r2SCAN0 gives ScInCs₂S₄ [P3̄m1] a calculated VBM–CBM gap of 3.86 eV.
GGA-PBEsol predicts that Au₅V₃ [Amm2] (remark: doubtful) has a calculated VBM–CBM gap of 0.00 eV.
DSH predicts that ordered Mg₀.₅Zn₀.₅O [I4₁/amd] (under biaxial strain of -2.25% in the (001) plane, other dimensions fixed) has a calculated VBM–CBM gap of 5.15 eV. Measurements on Mg0.5Zn0.5O (alloy, P63mc) find a band gap of 4.5 eV (film).
EV93 gives Cd₃PbSeTe₃ [Pmm2] a calculated VBM–CBM gap of 1.46 eV.
HSE06 hybrid DFT predicts that Al4NAs2Sb [I-4] (on the lattice of Ga4NAs2Sb) has a calculated VBM–CBM gap of 0.67 eV.
GW (G0W0 from r2SCAN) predicts that PdTeO₃ [P2₁/m] ((001) plane strained biaxially by -0.5%) has a calculated VBM–CBM gap of 1.70 eV.
HSE06 hybrid DFT gives NbZr₃C₂N₂ [P6̄m2] a calculated VBM–CBM gap of 0.00 eV.
GGA-PBEsol gives CuGe2Sb2As [Cm] a calculated VBM–CBM gap of 0.00 eV.
vdW-DF-cx gives CuZnBa₂P₂ [P6̄m2] a calculated VBM–CBM gap of 0.00 eV.
HSE12s predicts that Si3Ge2Sn [I-4m2] (at 1 GPa) has a calculated VBM–CBM gap of 0.66 eV.
HSE06 hybrid DFT predicts that InCr₂B₂ [Cmmm] (+3% uniaxial strain parallel to [010]) has a calculated VBM–CBM gap of 0.00 eV.
GGA-PBEsol predicts that Sr2CaPbTe4 [P2/m] has a calculated VBM–CBM gap of 1.93 eV.
AM05 predicts that chalcopyrite CuInS2 [I-42d] (-3% biaxial strain in the (100) plane) has a calculated VBM–CBM gap of 0.23 eV. Experimentally, unstrained CuInS2 (chalcopyrite, I-42d) has a band gap of 1.5 eV.
r2SCAN+D3(BJ) gives ZnBeI₄ [I222] a calculated VBM–CBM gap of 3.51 eV.
HSE06 hybrid DFT gives Au₄AgMg₂ [I4/mmm] a calculated VBM–CBM gap of 0.00 eV.
SCAN gives ordered InP₀.₈Sb₀.₂ [I4̄m2] a calculated VBM–CBM gap of 0.25 eV.